Calculated properties

crystal, symmetry, lab value, method, calculated electronic band gap at the HISS level [eV], calculated difference between the lowest direct and fundamental band gaps (E_dir − E_g) in HISS [eV]
Na2O4SiZn, Pc, -, HISS, 6.08, 0.20
ZnBeSe2, I-42d, -, HISS, 3.94, 0.00
monoclinic Ga2S3, Cc, "band gap = 3.05 eV (monoclinic, single crystal, 300 K, thermoreflectance)", HISS, 3.49, 0.00
zinc-blende MgSe, -, "band gap = 4.05 eV (zinc blende, 300 K)", HISS, 4.14, 0.00
potassium magnesium arsenide (KMgAs), P4/nmm, -, HISS, 2.29, 0.03
defect chalcopyrite CdGa2S4, I-4, band gap = 3.44 eV, HISS, 3.82, 0.00
barium magnesium oxide (BaMg2O3), Immm, -, HISS, 5.43, 0.34
defect chalcopyrite Ga2HgSe4, -, band gap = 1.95 eV, HISS, 2.20, 0.00
InGeS3, P-31m, -, HISS, 2.33, 0.78
CaCd2Se3, Imm2, -, HISS, 2.72, 0.00
BMg3N3, P63/mmc, -, HISS, 3.12, 0.00
CuCd2InSe4, I-42m, "CuCd2InSe4 (alloy, F-43m): band gap = 1.05 eV", HISS, 1.42, 0.00